Simulation summary

At the PBEsol+U level, rhombohedral TiMgO3 (space group R-3, rhombohedral) (at the lattice parameters of MnTiO3) (remark: doubtful) shows a hole mass (harmonic mean over directions) of 2.394 m_e.

According to DFT (PBE), rhombohedral Ba2OTe (space group R-3m, rhombohedral) has a density of 5.470 g/cm³, a mean distance to the nearest neighbour of 3.068 Å, a lattice constant a of 4.409 Å, a lattice constant c of 22.62 Å and a mean distance from the Ba site to its 3 nearest neighbours of 2.952 Å.

According to DFT (PBE), rhombohedral AgLi2Ge (space group R-3m, rhombohedral) (at 3 GPa) has a change in volume of -5.053 %.

According to GFN1-xTB (tight binding), rhombohedral Ge2Si2C (space group R3m, rhombohedral) (ε_biax = -2% in the (0001) plane) has a density of states within about 0.2 eV of the Fermi level of 0.197 states/eV per atom, an energy relative to the unstrained cell of 8.147 meV/atom and a mean in-plane stress, positive in tension of -3.428 GPa.

According to DFT (PBEsol), monoclinic ordered PtGe0.25Si0.75 (space group Pm, monoclinic) has an energy of formation of -0.68 eV per atom.

According to SevenNet-l3i5 (machine-learned potential), orthorhombic Sn2NiPd (space group Pmc2_1, orthorhombic) has an energy of formation of -0.36 eV per atom.

According to r2SCAN meta-GGA, tetragonal ordered InP0.5As0.5 (space group P-4m2, tetragonal) has an elastic constant C33 of 90.00 GPa, an elastic constant C44 of 41.75 GPa, a Poisson's ratio (Hill average) of 0.286, a Vickers hardness (empirical estimate) of 4.757 GPa, a longitudinal speed of sound in a polycrystal of 4.518 km/s and a transverse speed of sound in a polycrystal of 2.475 km/s.

According to rev-vdW-DF2, trigonal Nb3Ta2TiN6 (space group P3m1, trigonal) (ε_biax = +1.6% in the (0001) plane) has a density of states within about 0.4 eV of the Fermi level of 0.318 states/eV per atom.

At the r2SCAN meta-GGA level, orthorhombic Al2Mo3Nb3 (space group Pmm2, orthorhombic) (uniaxial strain ∥ [100]: -0.8%) shows a volume of 16.1 Å³ per atom.

At the DFT (PBE) level, tetragonal FeSrCO2 (space group P4/mmm, tetragonal) (uniaxial strain ∥ [001]: -0.75%) shows a lattice constant a of 4.054 Å, a lattice constant c of 3.621 Å, a density of 5.232 g/cm³, a mean distance to the nearest neighbour of 2.078 Å, a shortest distance from Sr to its first shell of neighbours of 2.718 Å and a longest distance from Sr to its first shell of neighbours of 2.867 Å.

At the r2SCAN meta-GGA level, rhombohedral In3Cu2Pd (space group R3m, rhombohedral) (at 4 GPa) shows a volume of 18.4 Å³ per atom.

According to r2SCAN+rVV10, a nanosheet of ordered WSe0.5S1.5 (remark: doubtful: it includes the strain energy of another functional's geometry) has an energy of formation of -0.80 eV per atom.

According to PET-MAD-S 1.6 (machine-learned potential), tetragonal ordered Nb0.5Ta0.5Si (space group P4/mmm, tetragonal) has a bulk modulus of 152 GPa.

At the DFT (PBEsol) level, orthorhombic NiPtCoMn (space group Imma, orthorhombic) (ε_biax = -2% in the (001) plane) shows a volume of 11.8 Å³ per atom.

In experiments on ZnGeN2 (Pna21), the band gap is 3.4 eV (photoluminescence). At the GW (G0W0 from PBEsol) level, rhombohedral ZnGeN2 (space group R-3m, rhombohedral) shows a calculated band gap of 1.72 eV.

According to DFT-LDA, trigonal ordered SnS0.6Se1.4 (space group P3m1, trigonal) (ε_biax = +3% in the (0001) plane) has an energy relative to the unstrained cell of 14.73 meV/atom and a mean in-plane stress, positive in tension of 3.032 GPa.

At the DFT (PBE) level, hexagonal PbAlAu2O4 (space group P-6m2, hexagonal) (ε_biax = +2% in the (0001) plane) shows a lattice constant a of 3.248 Å, a lattice constant c of 25.57 Å, a density of 9.840 g/cm³, a mean distance to the nearest neighbour of 2.087 Å, a shortest distance from Al to its first shell of neighbours of 2.063 Å and a longest distance from Al to its first shell of neighbours of 2.064 Å.

At the MACE-MPA-0 (machine-learned potential) level, rhombohedral ordered Mg0.4Hg0.2Zn0.4O (space group R3m, rhombohedral) shows a bulk modulus of 106 GPa.

In the lab, unstrained TiO2 (anatase, I41/amd) shows an electron mass of 1 m_e (single crystal). According to GFN1-xTB (tight binding), TiO2-II (uniaxial strain ∥ [010]: -2%) (remark: doubtful) has a mean electron mass of 3.43 electron masses.

According to HSE06@PBE, hexagonal ordered AlSe0.5S0.5 (space group P-6m2, hexagonal) (ε_biax = +0.8% in the (0001) plane) has a calculated smallest direct gap of 3.096 eV.

In the lab, GaN (wurtzite, P63mc) shows a static permittivity of 8.9. According to DFT-LDA, GaN (space group P63/mmc) has a static permittivity of 49.5.

Experiment gives Al3Mo (Cm) a volume of 15.11 Å³/atom (diffraction). At the MACE-MPA-0 (machine-learned potential) level, D022 Al3Mo shows a volume of 14.6 Å³ per atom.

According to PET-OMAD-S (machine-learned potential), hexagonal Al3Ag (space group P6_3/mmc, hexagonal) has an energy of formation of 0.15 eV per atom.

In experiments on InSb (cubic, F-43m), the formation enthalpy is -30.5 kJ/mol (298 K). At the DFT (PBEsol) level, tetragonal InSb (space group P4/mmm, tetragonal) shows an energy of formation of 0.05 eV per atom.